Computed values

* ordered Rb₀.₈Cs₀.₂H in No. 166: r²SCAN lattice constant a 4.293 Å, lattice constant c 52.78 Å, density 2.838 g/cm³, mean distance to the nearest neighbour 3.026 Å
* alpha-cristobalite GeO2 in P41212: evGW0@r2SCAN computed band gap 6.66 eV [observed: GeO2 (rutile, P42/mnm): band gap = 4.68 eV (10 K, optical absorption)]
* Sr6TaO8 in Fm-3m, -3% biaxial strain in the (001) plane: SevenNet-l3i5 (machine-learned potential) energy relative to the unstrained cell 14.62 meV/atom, mean in-plane stress, positive in tension -4.630 GPa
* Ge₄Sn₄S₂Te₅Se in No. 10, -1.5% (001) biaxial strain: r²SCAN longest distance from S to its first shell of neighbours 2.798 Å, strain normal to the (001) plane 1.343 %
* WPt₂SSe₅ in No. 156: rev-vdW-DF2 energy of formation -0.31 eV per atom
* B-tantalum pentoxide, +0.5% (001) biaxial strain: r²SCAN volume 12.1 Å³ per atom [observed: unstrained Ta2O5 (Pmmm): volume = 12.73 Å³/atom (diffraction)]
* LiScTe₂ in No. 51: PBEsol volume 24.9 Å³ per atom
* Ga₃BP₂Sb₂ in No. 8, +1.5% shear, axes [100] and [010]: r²SCAN mean distance to the nearest neighbour 2.288 Å, shortest distance from Ga to its first shell of neighbours 2.341 Å, longest distance from Ga to its first shell of neighbours 2.658 Å